Calculated properties

1. LuFCl2 (C2/c): SevenNet-0 (machine-learned potential) mean atomic volume 19.8 Å³/atom
2. stannite-type CZGeS: DFT (r2SCAN) frequency of the lowest Γ-point optical mode (negative values denote imaginary frequencies) 82.53 cm^-1
3. tetragonal AuIn2 (P4/mmm): DFT-PBEsol (remark: doubtful) mean magnitude of the group velocity on the Fermi surface 10.14 10⁵ m/s
4. Al4PN3 (Pm-3m): hybrid DFT (HSE06) computed energy gap 1.69 eV
5. tetragonal Zr2AgZn (P4/mmm): hybrid DFT (HSE06) density of states within about 0.2 eV of the Fermi energy 0.687 states/eV per atom, mean magnitude of the group velocity on the Fermi surface 4.130 10⁵ m/s
6. monoclinic LaNi (P21/m): WC density of states within about 0.4 eV of the Fermi energy 0.870 states/eV per atom
7. orthorhombic ordered MgS0.6Se0.2Te0.2 (Imm2), at 1 GPa: r2SCAN0 computed direct gap Eg,dir 3.882 eV
8. hexagonal-diamond Ge (P63/mmc): PET-OMAD-S (machine-learned potential) G_VRH 41.76 GPa, Young's modulus (Voigt–Reuss–Hill average) 101.8 GPa, Poisson's ratio νH in the Hill approximation 0.219, polycrystalline longitudinal sound velocity 4.681 km/s, transverse sound velocity vt of the polycrystalline aggregate 2.808 km/s, elastic Debye temperature θD 326.3 K [experimental value: Ge (Fd-3m): shear modulus = 55 GPa (polycrystal, 298 K), Young's modulus = 130 GPa, Poisson's ratio = 0.207 (isotropic average of measured elastic constants), longitudinal speed of sound = 5.5 km/s (single crystal), Debye temperature = 374 K (pure); Ge (cubic, Fd-3m): transverse speed of sound = 3.207 km/s (0 K)]
9. orthorhombic Ba6ZrSe5S3 (Fmm2): revTPSS (remark: doubtful: it includes the strain energy of another functional's geometry) excess enthalpy over a mechanical mixture of Fm-3m Ba6ZrS8 and Fm-3m Ba6ZrSe8 9.231 meV per atom
10. tetragonal B2CSe (I-42d): hybrid DFT (HSE06) formation energy per atom 0.03 eV/atom
11. rhombohedral PdPt2Se6 (R-3): r2SCAN+rVV10 density of states within about 0.4 eV of the Fermi energy 0.310 states/eV per atom, highest zone-center phonon frequency of the computed cell 233.6 cm^-1, excess enthalpy over a mechanical mixture of P-3m1 PdSe2 and P-3m1 PtSe2 4.932 meV per atom
12. monoclinic Pb6S5Se (C2/m): SevenNet-l3i5 (machine-learned potential) G_VRH 24.02 GPa, Young's modulus (Voigt–Reuss–Hill average) 62.32 GPa, Poisson's ratio νH in the Hill approximation 0.297, polycrystalline longitudinal sound velocity 3.347 km/s, transverse sound velocity vt of the polycrystalline aggregate 1.798 km/s, elastic Debye temperature θD 197.8 K
13. cubic Y3InN (Pm-3m): hybrid DFT (HSE06) computed energy gap 0.00 eV
14. triclinic ordered Ba1.5Sr0.5HfSe2S2 (P1): hybrid DFT (HSE06) computed energy gap 3.53 eV
15. omega-zirconium: HSEsol density of states within about 0.2 eV of the Fermi energy 0.675 states/eV per atom, mean magnitude of the group velocity on the Fermi surface 3.689 10⁵ m/s
16. tetragonal magnesium indium telluride (P-42m): DFT (r2SCAN) mean atomic volume 36.1 Å³/atom
17. monoclinic ordered Mg0.2Hg0.2Zn0.6S0.6Te0.4 (Cm): hybrid DFT (HSE06) calculated density 5.125 g/cm^3, average distance from each atom to its closest neighbor 2.453 Å, unit cell dimension a 13.70 Å, b-axis lattice constant 4.144 Å, unit-cell parameter c 10.15 Å, ∠(a, c) of the conventional cell 119.7 °
18. tetragonal CaRh2GaSi (I4mm), at 10 GPa: DFT (r2SCAN) mean atomic volume 16.1 Å³/atom
19. tetragonal CaTaIr2Al (I-4m2): HSE12s mean atomic volume 19.1 Å³/atom
20. Zr4InB2Se (P-6m2), on the lattice of Zr4InC2Se: DFT (LDA) density of states within about 0.2 eV of the Fermi energy 0.539 states/eV per atom
21. LiBa4AuC2O10 (I-42m): hybrid DFT (HSE06) electron band mass 1.69 m_0
22. pyrite-type SiN2, +1% uniaxial strain along [111]: N12 computed direct gap Eg,dir 5.900 eV
23. trigonal Pd2Tl3 (P-3m1), -2.4% biaxial strain in the (10-10) plane: PET-OMat-S (machine-learned potential) mean atomic volume 22.8 Å³/atom
24. tetragonal Al8NP7 (P-4m2): PET-MAD-S 1.6 (machine-learned potential) elastic modulus C44 72.79 GPa, Poisson's ratio νH in the Hill approximation 0.246, estimated Vickers hardness (empirical correlation) 8.401 GPa, polycrystalline longitudinal sound velocity 8.212 km/s, transverse sound velocity vt of the polycrystalline aggregate 4.768 km/s, elastic Debye temperature θD 590.9 K
25. Pd8Zn (I4/mmm): DFT-PBEsol elastic modulus C33 241.7 GPa, elastic modulus C44 90.33 GPa, Poisson's ratio νH in the Hill approximation 0.360, polycrystalline longitudinal sound velocity 4.859 km/s, transverse sound velocity vt of the polycrystalline aggregate 2.272 km/s, elastic Debye temperature θD 313.2 K
26. tetragonal VTiRh6 (P4/mmm): r2SCAN+SOC computed energy gap 0.00 eV
27. tetragonal AgIn2 (P4/mmm): SevenNet-l3i5 (machine-learned potential) mean atomic volume 24.4 Å³/atom [experimental value: AgIn2 (I4/mcm): volume = 22.17 Å³/atom (diffraction)]
28. monoclinic Ba6Se3TeS2 (C2/m): DFT (r2SCAN) (remark: doubtful) mh* (harmonic average over directions) 0.571 m_0
29. monoclinic Ni5PdB6 (Cm): hybrid DFT (HSE06) mean atomic volume 9.1 Å³/atom
30. rhombohedral Ag2ZnIn (R3m): PET-MAD-S 1.6 (machine-learned potential) frequency of the lowest Γ-point optical mode (negative values denote imaginary frequencies) 79.66 cm^-1
31. Y2ScInN4 (P4/mmm), +3% biaxial strain in the (001) plane, other dimensions held: DFT-PBEsol (remark: without LO-TO splitting) maximum zone-center phonon frequency (no LO-TO splitting) 480 cm^-1
32. cubic indium orthovanadate (F-43m): DFT-PBEsol frequency of the lowest Γ-point optical mode (negative values denote imaginary frequencies) -52.70 cm^-1